Calculated properties

Task: estimate the DFT-HSE06 result for Mn3GeS4 in Pm-3m.
Answer: calculated band-gap energy 0.33 eV

Q: What does G0W0 with spin-orbit coupling give for BaAl2Se4 in P4/nbm?
A: The calculated band-gap energy is 4.66 eV.

Task: estimate the DFT-HSE06 result for Li2CdSe2 in P3m1.
Answer: calculated band-gap energy 2.08 eV

Task: estimate the HSE06 with spin-orbit coupling result for KNaTe2 in P6_3/mmc.
Answer: calculated band-gap energy 0.83 eV

Task: estimate the DD-r²SCANH with spin-orbit coupling result for Sr2LaTaO6 in P21/c.
Answer: calculated band-gap energy 6.32 eV

Q: What does r²SCAN+rVV10 give for NaCaSb in Pnma?
A: The calculated band-gap energy is 1.48 eV.

Task: estimate the DFT-HSE06 result for Cu2HgSiS4 in Pmn21.
Answer: calculated band-gap energy 1.69 eV

Task: estimate the rev-vdW-DF2 result for CsSnP in P6_3mc.
Answer: calculated band-gap energy 0.56 eV

Task: estimate the evGW0 result for RbN3 in Cmcm.
Answer: calculated band-gap energy 7.84 eV

Task: estimate the DFT-HSE06 result for RbTa(AsO4)2 in P-3m1.
Answer: calculated band-gap energy 5.23 eV

Task: estimate the vdW-DF-cx result for NaBa3S3Br in R3m.
Answer: calculated band-gap energy 2.17 eV

Task: estimate the DFT-r2SCAN result for KNa5Te2F2 in P4/mmm.
Answer: calculated band-gap energy 2.73 eV

Q: What does DFT-HSE06 give for TlCrSe2 in P-3m1?
A: The calculated band-gap energy is 0.09 eV.

Q: What does DFT-HSE06 give for Ba3Al2N4 in Pnna?
A: The calculated band-gap energy is 2.60 eV.

Task: estimate the r²SCAN+rVV10 result for Sr3In2As4 in C2/c.
Answer: calculated band-gap energy 1.04 eV

Q: What does DFT-HSE06 give for orthorhombic niobium oxyphosphate?
A: The calculated band-gap energy is 3.76 eV.

Task: estimate the DFT-HSE06 result for Na2AuBi in Cmcm.
Answer: calculated band-gap energy 0.66 eV

Task: estimate the r²SCAN+rVV10 result for Hf5AlPb2 in I4/mcm.
Answer: calculated band-gap energy 0.00 eV

Task: estimate the DFT-PBEsol result for Mg2IrH2 in Cmcm.
Answer: calculated band-gap energy 0.00 eV

Q: What does DFT-r2SCAN give for Ca3Th5P4 in R-3m?
A: The calculated band-gap energy is 0.00 eV.

Task: estimate the DFT-r2SCAN result for ScNi4Tl in F-43m.
Answer: calculated band-gap energy 0.00 eV

Task: estimate the DFT-HSE06 result for Li2Mg2PN in R-3m.
Answer: calculated band-gap energy 0.00 eV

Task: estimate the DFT-HSE06 result for Tl2Mg(CO3)2 in R-3m.
Answer: calculated band-gap energy 4.68 eV

Q: What does DFT-HSE06 give for AgBiSCl2 in Cmcm?
A: The calculated band-gap energy is 1.97 eV.

Q: What does DFT-HSE06 give for Rb3CrN3 in Cmcm?
A: The calculated band-gap energy is 0.56 eV.

Task: estimate the DD-r²SCANH with spin-orbit coupling result for NaSn2Cl5 in I4/mcm.
Answer: calculated band-gap energy 4.49 eV

Q: What does DFT-r2SCAN give for Rh2CoGa in Fm-3m?
A: The calculated band-gap energy is 0.00 eV.

Q: What does DFT-r2SCAN give for Mg2CdIn in P4/mmm?
A: The calculated band-gap energy is 0.00 eV.

Task: estimate the DFT-HSE06 result for NaTlSe in P4/nmm.
Answer: calculated band-gap energy 1.76 eV

Task: estimate the DFT-HSE06 result for Li2InBTe4 in I-4.
Answer: calculated band-gap energy 2.45 eV

Task: estimate the DFT-HSE06 result for Ba2HgAs2 in Pmm2.
Answer: calculated band-gap energy 0.36 eV

Task: estimate the DFT-r2SCAN result for dithallium tritelluride in Cmcm.
Answer: calculated band-gap energy 0.50 eV
Experimentally, Tl2Te3 (C2/c) has a band gap of 0.7 eV (single crystal, conductivity and Hall effect).